Simulation summary

As measured, Mg2SiO4 (Fd-3m) has a volume of 9.36 Å³/atom (diffraction). With PET-MAD-S 1.6 (machine-learned potential), we obtain for Mg2SiO4 [Fd-3m] a volume of 9.4 Å³/atom.

Calculations on MoRu2Al [P4/mmm] with SevenNet-0 (machine-learned potential) yield a volume of 14.3 Å³/atom.

Calculations on HfZr2TiN4 [P4/mmm] with PBE yield a volume of 11.5 Å³/atom.

Calculations on B2 PtAl with LDA yield a volume of 14.1 Å³/atom.

Measurements on ScGa3 (Pm-3m) find a volume of 17.17 Å³/atom (diffraction). With CHGNet 0.3.0 (machine-learned potential), we obtain for L12 ScGa3 [Pm-3m] a volume of 17.6 Å³/atom.

Calculations on scheelite-type strontium tungstate with LDA yield a volume of 13.8 Å³/atom.

With r²SCAN+rVV10, we obtain for Zr2P2S [P-3m1] a volume of 19.3 Å³/atom.

Experiment gives ZnSe (F-43m) a volume of 22.76 Å³/atom (diffraction). Calculations on zinc selenide (ZnSe) [P63/mmc] with r²SCAN yield a volume of 18.9 Å³/atom.

Experimentally, K3AuO (Pm-3m) has a volume of 28.78 Å³/atom (diffraction). Calculations on cubic antiperovskite potassium auride oxide with r²SCAN+rVV10 yield a volume of 27.9 Å³/atom.

With PET-OMat-S (machine-learned potential), we obtain for KAlGe [P4/nmm] a volume of 26.2 Å³/atom.

With PET-MAD-S 1.6 (machine-learned potential), we obtain for BeZnSe2 [R3m] (+1% biaxial strain in the (0001) plane) a volume of 20.2 Å³/atom.

With PBEsol, we obtain for HfNb2C [P63/mmc] a volume of 15.8 Å³/atom.

With PET-MAD-S 1.6 (machine-learned potential), we obtain for AlBNP [P3m1] a volume of 11.5 Å³/atom.

When unstrained CoSi2 (Fm-3m) is measured, the volume is 12.87 Å³/atom (diffraction). Calculations on fluorite-type cobalt disilicide (-2% uniaxial strain along [001]) with optB88-vdW yield a volume of 12.9 Å³/atom.

When CaC2 (P-1) is measured, the volume is 16.32 Å³/atom (diffraction). With PBEsol, we obtain for calcium carbide (CaC2) [I4/mmm] a volume of 15.5 Å³/atom.

With PBEsol, we obtain for NbTiMo [I4mm] a volume of 16.2 Å³/atom.